We ran MS0 on a neutral vacant Co site in CoTi₅ in P6₃/mmc (36-atom supercell) (remark: doubtful: the average over energy may be far from the value at the Fermi level itself, and can even change the other way) and found that its average DOS within approximately ±0.4 eV of the Fermi level is 1.198 states/eV per atom. We ran DFT (PBEsol) on a fluorite-type RaF₂(110) slab (slab thickness = 9.0 Å) and found that its specific surface energy is 0.40 J m⁻². When a Fe₃Mn(0001) slab in P6₃/mmc (slab thickness = 9.7 Å) is calculated with DFT (r2SCAN) (remark: doubtful), the average DOS within approximately ±0.2 eV of the Fermi level is 0.578 states/eV per atom and the spin polarization near E_F is -59.28 %. When the (100) surface of Rh5Pt2 in I4/mmm (4.0 Å film) is calculated with DFT (PBEsol), the average DOS within approximately ±0.2 eV of the Fermi level is 2.399 states/eV per atom. When K on the Sr site in cubic perovskite FeSrO₃ (site fraction 1/8) is calculated with N12-SX (remark: doubtful), the net spin magnetisation per cell is 28 μ_B. When GdPd4In in F-43m is calculated with SevenNet-0 (machine-learned potential), the Poisson's ratio ν_H in the Hill approximation is 0.408, the polycrystalline longitudinal sound velocity is 3.928 km/s, the transverse sound velocity v_t of the polycrystalline aggregate is 1.545 km/s and the Debye temperature from elastic wave velocities is 197.0 K. When a neutral vacant Co site in Ni₃Co₃Fe in P6₃/m (pure-element reservoirs, 28-atom supercell) is calculated with DFT (r2SCAN), the E_form is 2.03 eV. When a neutral Se vacancy (site 2 of 2) in Pb6S2Se3Te in P-1 (36-atom cell, from the pure elements) is calculated with DFT (r2SCAN), the E_form is 2.43 eV. When NbRb₃SeSTe₂ in Cm is calculated with DFT (PBEsol), the electron effective mass is 0.98 m_0. We ran DFT (PBEsol) on RuBaP in P4/nmm and found that its wavenumber of the lowest-lying optical phonon at the Brillouin zone centre (negative if imaginary) is 62.31 cm-1. We ran EAM (force field) on Al₂Cu₄Ni in R3m and found that its V/N is 13.1 Å^3/atom. When L12 Al₃Sc is calculated with DFT (r2SCAN), the average DOS within approximately ±0.4 eV of the Fermi level is 0.298 states/eV per atom. We ran DFT (r2SCAN) on an IrFeYSi₂(100) slab in I4̄m2 (slab thickness = 4.0 Å) and found that its vacuum work function is 4.03 eV. When Pd substituting for Pt (next to 6 Al and 3 Zr) in ZrPtAl in P-62c (1 in 12) is calculated with rev-vdW-DF2, the average DOS within approximately ±0.4 eV of the Fermi level is 0.464 states/eV per atom. We ran MS1 on a Ga₂IrTi₅(100) slab in I4/mmm (slab thickness = 4.5 Å) (remark: doubtful: it includes the strain energy of another functional's geometry) and found that its specific surface energy is 1.86 J m⁻². We ran DFT (PBEsol) on an AlGa₂CuSr(100) slab in I4̄m2 (slab thickness = 10.5 Å) and found that its specific surface energy is 1.10 J m⁻². When the (0001) surface of Au6Zn8Ga in R-3 (10.7 Å film) is calculated with PET-OMAD-S (machine-learned potential), the specific surface energy is 1.04 J m⁻². When a neutral vacant Ag site (site 2 of 5) in Ag₇Au₅ in Pmm2 (Ag-rich limit, 36-atom supercell) is calculated with PET-OMAD-S (machine-learned potential), the E_form is 0.99 eV. When an ultrathin sheet of As₂OS₂ in P1 (1L) is calculated with rVV10, the E_vac − E_VBM is 5.77 eV. In experiments on undoped PbO (P4/nmm), the band gap is 1.94 eV (300 K, optical absorption). We ran DD-RSH-CAM on Lu on the Pb site in litharge (PbO) (site fraction 1/16) and found that its calculated widest DOS gap near the Fermi level E_F is 1.689 eV, its calculated E_LUMO − E_HOMO is 0.368 eV, its net spin magnetisation per cell is 1 μ_B and its largest on-site spin moment is 0.049 μ_B. When Co on the Li site in NbLiO₂ in P6₃/mmc (site fraction 1/8) is calculated with HSE06+SOC, the calculated widest DOS gap near the Fermi level E_F is 1.867 eV, the calculated E_LUMO − E_HOMO is 1.867 eV, the net spin magnetisation per cell is 1.997 μ_B, the largest on-site spin moment is 1.922 μ_B and the maximum magnitude of the site-projected orbital moment is 0.140 μ_B. We ran hybrid DFT (HSE06) on Mn3FeC4 in Pmm2 (remark: doubtful: the cell isn't fully relaxed) and found that its average DOS within approximately ±0.4 eV of the Fermi level is 0.286 states/eV per atom, its spin polarization near E_F is 15.54 % and its largest on-site spin moment is 3.245 μ_B. We ran r²SCAN+SOC on Sn₁₃Co₂ in P1̄ and found that its average DOS within approximately ±0.4 eV of the Fermi level is 0.395 states/eV per atom. When neutral Ag on the Pt site in AgPtF₆ in R3̄ (pure-element reservoirs, 32-atom supercell) is calculated with r²SCAN+SOC (remark: doubtful: it includes the strain energy of another functional's geometry), the E_form is 2.22 eV. When Al substituting for Ge in Ba5Ge2Bi in Fmmm (1 in 8) is calculated with DFT (PBEsol), the substitution energy E_sub is 1.25 eV. When Bi₁₂Sn₃S₂₀Cl in P31m is calculated with r²SCAN+rVV10, the length of lattice vector a is 7.036 Å and the lattice parameter c is 21.88 Å. We ran HISS on Cu substituting for Al (site 2 of 2) in CaAl4O7 in C2/c (1 in 16) and found that its calculated widest DOS gap near the Fermi level E_F is 3.272 eV, its calculated E_LUMO − E_HOMO is 2.886 eV, its net spin magnetisation per cell is 2 μ_B and its largest on-site spin moment is 1.092 μ_B. When a Sc₄CP₂(010) slab in Pbam (slab thickness = 5.2 Å) is calculated with vdW-DF3-opt2, the average DOS within approximately ±0.2 eV of the Fermi level is 1.127 states/eV per atom. When ZrTa6W in Pm-3 is calculated with DFT (PBEsol), the average DOS within approximately ±0.4 eV of the Fermi level is 1.088 states/eV per atom. When a NbScGe(001) slab in I4/mmm (slab thickness = 14.8 Å) is calculated with PBEsol+DMFT, the max. long-lived d moment (PM state) is 0.122 μ_B, the largest unscreened (instantaneous) d-shell local moment is 1.723 μ_B and the quasiparticle mass enhancement 1/Z is 1.045. When a neutral V interstitial in TlGeVCl6 in P312 (27-atom cell) is calculated with DFT (r2SCAN), the calculated widest DOS gap near the Fermi level E_F is 1.437 eV and the calculated E_LUMO − E_HOMO is 0.058 eV. We ran vdW-DF-C09 on an ultrathin sheet of SnTaSe₄ in C2/m (2L) and found that its average DOS within approximately ±0.2 eV of the Fermi level is 0.423 states/eV per atom.